formula	space group	system	functional	remark	result	measured
orthorhombic BaH4P2O8	-	-	DD-PBE0	-	calculated maximum gap around the Fermi energy 9.904 eV; calculated energy of the lowest unoccupied state relative to the highest occupied state 9.904 eV	-
KH4MnO2Cl3	P-1	F substituting for O (site 2 of 2), 1 in 8	HSE06	-	calculated maximum gap around the Fermi energy 2.759 eV; calculated energy of the lowest unoccupied state relative to the highest occupied state 1.083 eV; total magnetization of the cell 19 Bohr magnetons; highest spin moment of any atom 4.412 Bohr magnetons	-
monoclinic ordered W0.75Mo0.25S0.75Se1.25	Pm	Nb dopant on a Mo site, 1 in 4	rVV10	-	calculated maximum gap around the Fermi energy 0.806 eV; calculated energy of the lowest unoccupied state relative to the highest occupied state 0.000 eV	-
BaSr7Ti8O24	Pm-3m	neutral O vacancy (site 1 of 2), 40-atom cell	PBEsol	doubtful: the moment doesn't fit the electron count, so bands are partly filled on this k-mesh	calculated maximum gap around the Fermi energy 1.829 eV; calculated energy of the lowest unoccupied state relative to the highest occupied state 0.000 eV	-
rhombohedral LiUO3	R3c	Na dopant on a Li site, 1 in 8	M05-2X	doubtful	calculated maximum gap around the Fermi energy 7.909 eV	-
2H-CuAlO2	-	-	PBEsol+SOC	-	calculated maximum gap around the Fermi energy 1.940 eV; calculated energy of the lowest unoccupied state relative to the highest occupied state 1.940 eV	-
monoclinic MgPbSe2	C2/m	S dopant on a Se site (next to 3 Mg and 3 Pb), 1 in 16	r2SCAN	-	calculated maximum gap around the Fermi energy 1.118 eV; calculated energy of the lowest unoccupied state relative to the highest occupied state 1.118 eV	-
SiO2	P6322	Te substituting for Si, 1 in 12	HSE06	-	calculated maximum gap around the Fermi energy 5.004 eV; calculated energy of the lowest unoccupied state relative to the highest occupied state 5.004 eV	undoped SiO2 (hexagonal, P3121): band gap = 8.9 eV (direct)
stannite-type Cu2ZnGeS4	-	Si dopant on a Zn site, 1 in 4	HSE06	-	calculated maximum gap around the Fermi energy 0.329 eV; calculated energy of the lowest unoccupied state relative to the highest occupied state 0.000 eV; highest spin moment of any atom 0.000 Bohr magnetons	undoped Cu2ZnGeS4 (stannite, I-42m): band gap = 2.25 eV (300 K, direct)
rhombohedral MoInF6	R-3	Nb dopant on a Mo site, 1 in 4	PBEsol	doubtful	calculated maximum gap around the Fermi energy 0.723 eV	-
triclinic HMnCl3	P-1	neutral Mn monovacancy, 30-atom cell	HISS	not the ground state	calculated maximum gap around the Fermi energy 2.099 eV; calculated energy of the lowest unoccupied state relative to the highest occupied state 0.698 eV; total magnetization of the cell 23 Bohr magnetons; highest spin moment of any atom 4.594 Bohr magnetons	-
orthorhombic ZnSiO3	Ibam	-	r²SCAN0	-	calculated maximum gap around the Fermi energy 6.432 eV; calculated energy of the lowest unoccupied state relative to the highest occupied state 6.432 eV	-
M-type GdTaO4	-	Lu dopant on a Gd site, 1 in 4	r2SCAN	-	calculated maximum gap around the Fermi energy 4.552 eV; calculated energy of the lowest unoccupied state relative to the highest occupied state 4.552 eV	-
monoclinic BaH2O7Cl2	C2/c	Te dopant on a Cl site, 1 in 4	DD-PBE0	-	calculated maximum gap around the Fermi energy 4.676 eV; calculated energy of the lowest unoccupied state relative to the highest occupied state 3.885 eV; total magnetization of the cell 1 Bohr magnetons; highest spin moment of any atom 0.218 Bohr magnetons	-
hexagonal BaSi4O9	P-6c2	Cd dopant on a Si site (6-fold site), 1 in 8	PBE0	-	calculated maximum gap around the Fermi energy 5.037 eV; calculated energy of the lowest unoccupied state relative to the highest occupied state 1.544 eV; total magnetization of the cell 2 Bohr magnetons; highest spin moment of any atom 0.261 Bohr magnetons	-
tetragonal Al7P2As5	I-4m2	neutral antisite Al on the As sublattice (site 2 of 3), 70-atom cell	HSE06	-	calculated maximum gap around the Fermi energy 0.878 eV; calculated energy of the lowest unoccupied state relative to the highest occupied state 0.878 eV; total magnetization of the cell 2 Bohr magnetons; highest spin moment of any atom 0.365 Bohr magnetons	-
trigonal ordered ZnSe0.25Te0.75	P3m1	Al dopant on a Zn site (site 2 of 4), 25% Al	rSCAN	-	calculated maximum gap around the Fermi energy 0.319 eV; calculated energy of the lowest unoccupied state relative to the highest occupied state 0.000 eV	-
tetragonal Mg3BN3	P4/mmm	Pt dopant on a B site, 1 in 8	v2-sregTM	doubtful: the moment doesn't fit the electron count, so bands are partly filled on this k-mesh	calculated maximum gap around the Fermi energy 1.015 eV; calculated energy of the lowest unoccupied state relative to the highest occupied state 0.000 eV	-
CuPS3	P42/mnm	Te substituting for S (2-fold site), 1 in 24	HSE06	-	calculated maximum gap around the Fermi energy 1.823 eV; calculated energy of the lowest unoccupied state relative to the highest occupied state 1.823 eV	undoped CuPS3 (P42/mnm): band gap = 2.2 eV (298 K, UV-vis diffuse reflectance)
trigonal ordered K1.5Na0.5PO3F	P-3m1	neutral antisite Na on the K sublattice (20-fold site), 28-atom cell	PBEsol	-	calculated maximum gap around the Fermi energy 4.524 eV; calculated energy of the lowest unoccupied state relative to the highest occupied state 4.524 eV	-
monoclinic ordered Sc0.125In0.125Al0.75N	C2/m	-	HSE06	-	calculated maximum gap around the Fermi energy 3.212 eV; calculated energy of the lowest unoccupied state relative to the highest occupied state 3.212 eV	-
trigonal Mg3Zn3Se4Te2	P3m1	As dopant on a Te site (site 1 of 2), 1 in 6	HSE06	doubtful: the cells may be in different spin or electronic states, so their differences needn't come from the stated change	calculated maximum gap around the Fermi energy 1.756 eV; total magnetization of the cell 0.000 Bohr magnetons; highest spin moment of any atom 0.000 Bohr magnetons	-
TlHgAsS3	Cmce	Ag substituting for Hg, 1 in 4	HSE06	-	calculated maximum gap around the Fermi energy 1.652 eV; calculated energy of the lowest unoccupied state relative to the highest occupied state 0.000 eV	-
rhombohedral BiFeO3	R3c	-	HSE06	-	calculated maximum gap around the Fermi energy 3.443 eV; calculated energy of the lowest unoccupied state relative to the highest occupied state 3.443 eV; highest spin moment of any atom 4.065 Bohr magnetons	ordered moment = 3.75 μB (R3c, for Fe)